PET-OMAD-S (machine-learned potential) gives CaLa₂Ir (space group No. 166) an elastic stiffness coefficient c44 of 6.29 GPa, a νH of 0.391, a vL (polycrystal) of 2.145 km s⁻¹, an isotropic aggregate VS of 0.908 km s⁻¹ and a Debye temperature from elastic constants of 92.92 K.
MACE-MPA-0+D3(BJ) (machine-learned potential) predicts that SrCa₂O₃ (space group No. 164) has an elastic stiffness coefficient c44 of 75.01 GPa, a νH of 0.222, a vL (polycrystal) of 7.101 km s⁻¹, an isotropic aggregate VS of 4.247 km s⁻¹ and a Debye temperature from elastic constants of 569.7 K.
PET-OMat-S (machine-learned potential) gives CdZn2SeTe2 (space group I-4m2) an elastic stiffness coefficient c44 of 29.21 GPa, a νH of 0.286, a vL (polycrystal) of 3.631 km s⁻¹, an isotropic aggregate VS of 1.988 km s⁻¹ and a Debye temperature from elastic constants of 213.4 K.
MACE-MPA-0 (machine-learned potential) gives Hf₅In₃ (space group No. 123) an elastic stiffness coefficient c44 of 77.39 GPa, a νH of 0.290, a vL (polycrystal) of 3.691 km s⁻¹, an isotropic aggregate VS of 2.009 km s⁻¹ and a Debye temperature from elastic constants of 237.4 K.
MACE-MPA-0 (machine-learned potential) predicts that GaGeO₃ (space group No. 162) has an elastic stiffness coefficient c44 of 45.89 GPa and a νH of 0.299.
PET-MAD-S 1.6 (machine-learned potential) gives Ag6Al (space group I4/mmm) an elastic stiffness coefficient c44 of 45.96 GPa, a νH of 0.339, a vL (polycrystal) of 3.643 km s⁻¹, an isotropic aggregate VS of 1.798 km s⁻¹ and a Debye temperature from elastic constants of 233.6 K.
PET-OMat-S (machine-learned potential) predicts that LaFeIrSi₂ (space group No. 119) has an elastic stiffness coefficient c44 of 92.27 GPa, a νH of 0.233, a vL (polycrystal) of 5.200 km s⁻¹, an isotropic aggregate VS of 3.069 km s⁻¹ and a Debye temperature from elastic constants of 392.7 K.
PET-MAD-S 1.6 (machine-learned potential) predicts that V2AlC (space group R3m) has an elastic stiffness coefficient c44 of 133.8 GPa, a νH of 0.184, a vL (polycrystal) of 8.187 km s⁻¹, an isotropic aggregate VS of 5.095 km s⁻¹ and a Debye temperature from elastic constants of 733.2 K. Measurements on V2AlC (211 MAX phase, P63/mmc) find a Poisson's ratio of 0.2 and a Debye temperature of 681 K (calorimetric). Measurements on V2AlC (P63/mmc) find a longitudinal speed of sound of 7.989 km/s (polycrystal, ultrasonic speeds of sound) and a transverse speed of sound of 4.913 km/s (polycrystal, ultrasonic speeds of sound).
PET-OMat-S (machine-learned potential) predicts that LaZrNi₄Ga₂ (space group No. 187) has an elastic stiffness coefficient c44 of 27.83 GPa and a νH of 0.337.
MACE-MPA-0 (machine-learned potential) predicts that NbV₄Pt₅ (space group No. 123) has an elastic stiffness coefficient c44 of 144.0 GPa, a νH of 0.286, a vL (polycrystal) of 5.326 km s⁻¹, an isotropic aggregate VS of 2.915 km s⁻¹ and a Debye temperature from elastic constants of 395.0 K.
SevenNet-l3i5 (machine-learned potential) gives RuFe₂Al₃ (space group No. 123) an elastic stiffness coefficient c44 of 104.8 GPa, a νH of 0.286, a vL (polycrystal) of 6.832 km s⁻¹, an isotropic aggregate VS of 3.739 km s⁻¹ and a Debye temperature from elastic constants of 538.3 K.
MACE-MPA-0 (machine-learned potential) predicts that SrYZn₂Ga₂ (space group No. 164) has an elastic stiffness coefficient c44 of 33.41 GPa, a νH of 0.197, a vL (polycrystal) of 4.257 km s⁻¹, an isotropic aggregate VS of 2.615 km s⁻¹ and a Debye temperature from elastic constants of 303.5 K.
PET-MAD-S 1.6 (machine-learned potential) gives ordered W₀.₅Mo₀.₅AlN₂ (space group No. 156) an elastic stiffness coefficient c44 of 45.40 GPa, a νH of 0.352, a vL (polycrystal) of 6.751 km s⁻¹, an isotropic aggregate VS of 3.229 km s⁻¹ and a Debye temperature from elastic constants of 483.6 K.
PET-OMat-S (machine-learned potential) predicts that Cd2HgSeTe2 (space group P3m1) has an elastic stiffness coefficient c44 of 12.06 GPa and a νH of 0.332.
PET-MAD-S 1.6 (machine-learned potential) gives RbAuS₂ (space group No. 127) an elastic stiffness coefficient c44 of 11.35 GPa, a νH of 0.277, a vL (polycrystal) of 3.038 km s⁻¹, an isotropic aggregate VS of 1.688 km s⁻¹ and a Debye temperature from elastic constants of 187.0 K.
MACE-MPA-0 (machine-learned potential) predicts that RuCo₈ (space group No. 139) has an elastic stiffness coefficient c44 of 141.6 GPa, a maximum zone-centre vibrational frequency of the computational cell of 226.5 cm⁻¹, a νH of 0.276, a vL (polycrystal) of 6.061 km s⁻¹, an isotropic aggregate VS of 3.374 km s⁻¹ and a Debye temperature from elastic constants of 498.3 K.